Simulation summary

GGA-PBE gives the (100) surface of HfO2 [P42/nmc] (19.5 Å film) an ionization potential of 5.68 eV.
GGA-PBE predicts that a manganese-on-scandium substitution in bismuth scandium oxide (BiScO3) [R3c] (1/6 substitution) has a net spin moment of the cell of 4 μB and a largest spin moment on one atom of 3.153 μB.
GGA-PBEsol predicts that niobium vanadium tin oxide (NbV2SnO8) [Immm] has a density of states within about 0.4 eV of the Fermi level of 0.488 states/eV per atom, a spin polarisation near the Fermi level of 92.46 % and a largest spin moment on one atom of 1.368 μB.
GGA-PBE predicts that an arsenic-on-phosphorus substitution in HfPSbTi [P6_3mc] (1/8 substitution) has a density of states within about 0.4 eV of the Fermi level of 0.378 states/eV per atom.
LDA predicts that a sheet of ZrPCl [P3m1] (1 layer) (remark: doubtful) has an electron affinity of 3.89 eV.
PET-MAD-S 1.6 (machine-learned potential) gives AsGa3Sb2(100) surface [Imm2] (film thickness 4.3 Å) a surface energy of 0.49 J/m2.
PW91 gives antifluorite Mg2Pb(111) surface (film thickness 4.0 Å) (remark: doubtful) a density of states within about 0.2 eV of the Fermi level of 0.175 states/eV per atom.
PET-OMAD-S (machine-learned potential) predicts that Mg2Zn [I4/mmm] has a formation energy of -0.04 eV/atom.
rev-vdW-DF2 gives GePd2Si [Pmn2_1] a density of states within about 0.2 eV of the Fermi level of 0.259 states/eV per atom.
optB88-vdW predicts that an indium-on-tin substitution in cadmium tin arsenide (CdSnAs2) [R-3m] (1/7 substitution) (remark: doubtful: it includes the strain energy of another functional's geometry) has a substitution energy of -0.04 eV.
r²SCAN gives anti-rutile NTi2(100) surface (film thickness 19.8 Å) a work function of 3.46 eV.
GGA-PBEsol gives Fe3Co [Immm] a magnetic moment of 2.30 μB/atom. As measured, Fe3Co (phase not stated) has a saturation moment per atom of 2.5 μB (approximate peak value of Fe-Co alloys near this composition).
r2SCAN+D3(BJ) predicts that Al4As2PSb [P3m1] (remark: doubtful: it includes the strain energy of another functional's geometry) has a formation energy of -0.48 eV/atom.
HSE06@PBE predicts that a 2D form of epsilon-GaTe (number of layers: 1) has a calculated band gap of 2.07 eV. As measured, GaTe (C2/m) has a band gap of 1.67 eV (nanostructure, 4 layers, room-temperature photoluminescence peak).
PBE+D3(BJ) predicts that a neutral tellurium self-interstitial in hafnium telluride (HfTe2) [P-3m1] (27-atom host supercell) (remark: doubtful: the result may have an error that comes from the set-up or the analysis) has a largest shift of a host atom of 2.304 Å.
GGA-PBEsol gives V4ON3 [Pm-3m] (remark: doubtful: it includes the strain energy of another functional's geometry) an energy of mixing from VO and VN in the Fm-3m structure of -11.87 meV/atom.